Calculated properties

We ran PW91 on Mo4FeCoB4 [P4/m] (-1% biaxial strain in the (110) plane) and found that its net spin moment is 0.20 μB/atom.
When TaRuSr2O6 [P4/mmm, tetragonal] (+0.75% strain applied along the [110] axis) is calculated with DFT (LDA), the net spin moment is 0.08 μB/atom.
When ZnNi6O8 [P-1, triclinic] is calculated with PBE+U, the net spin moment is 0.40 μB/atom.
When VAg3 [Pm-3m] (-0.5% uniaxial strain along [111]) is calculated with DFT-PBEsol, the net spin moment is 0.88 μB/atom.
We ran PBE+U on Nb2SrEuO7 [Cmc21, orthorhombic] and found that its net spin moment is 0.64 μB/atom.
When MnLa2Ba2O6 [I4/mmm, tetragonal] (-1% strain applied along the [110] axis) is calculated with PW91, the net spin moment is 0.37 μB/atom.
When Co5Pd [P-6m2, hexagonal] ((11-20)-plane biaxial strain: -1.2%) is calculated with DFT-PBE, the net spin moment is 1.43 μB/atom.
When NiMn [Pm-3m, cubic] (keeping the BeNi lattice) is calculated with DFT-PBEsol, the net spin moment is 0.45 μB/atom.
When FeCoNi2 [Pmm2] (+0.5% uniaxial strain along [001]) is calculated with DFT (LDA), the net spin moment is 1.35 μB/atom.
We ran RPBE on Ti2NbHfO8 [Pm, monoclinic] (strained +1.2% in shear between [100] and [010]) and found that its net spin moment is 0.06 μB/atom.
We ran DFT-PBE on Ga16Os7Mn6 [Fm-3m, cubic] and found that its net spin moment is 0.62 μB/atom.
We ran DFT-PBEsol on Ni2FeBe [P4/mmm, tetragonal] ((001)-plane biaxial strain: +1.5%) and found that its net spin moment is 0.80 μB/atom.
We ran DFT-PBE on MnRb2Te2 [Ibam, orthorhombic] ((001)-plane biaxial strain: -0.75%) and found that its net spin moment is 1.00 μB/atom.
When Mn4ScEuP4 [P2/m, monoclinic] (+2.4% strain along [010], no Poisson relaxation) is calculated with DFT-PBEsol, the net spin moment is 1.43 μB/atom.
When Sn3Ni2Co4Fe3 [P-3m1, trigonal] is calculated with DFT-r2SCAN, the net spin moment is 1.34 μB/atom.
We ran DFT-r2SCAN on CoIn3Li4O8 [C2/m, monoclinic] and found that its net spin moment is 0.00 μB/atom.
When FeRbTe2 [C2/c, monoclinic] is calculated with MS2, the net spin moment is 0.00 μB/atom.
We ran DFT-r2SCAN on CoCu [R-3m] and found that its net spin moment is 0.90 μB/atom.
When Al4MoTi [F222, orthorhombic] is calculated with vdW-DF2, the net spin moment is 0.04 μB/atom.
As measured, MnRh2Ge (Fm-3m) has a saturation moment per atom of 1.155 μB (saturation magnetisation). We ran DFT-PBEsol on Heusler MnRh2Ge [Fm-3m] and found that its net spin moment is 1.18 μB/atom.
We ran DFT-PBEsol on Ni2Pt [I4/mmm, tetragonal] and found that its net spin moment is 0.58 μB/atom.
When PdCuNa4F8 [P-1, triclinic] is calculated with DFT-PBEsol, the net spin moment is 0.07 μB/atom.
When NiPtFe2 [Pmm2, orthorhombic] is calculated with DFT-PBEsol, the net spin moment is 1.55 μB/atom.
We ran DFT-PBE on MnMgSe2 [P-4m2, tetragonal] (pressure: 0.5 GPa) and found that its net spin moment is 0.00 μB/atom.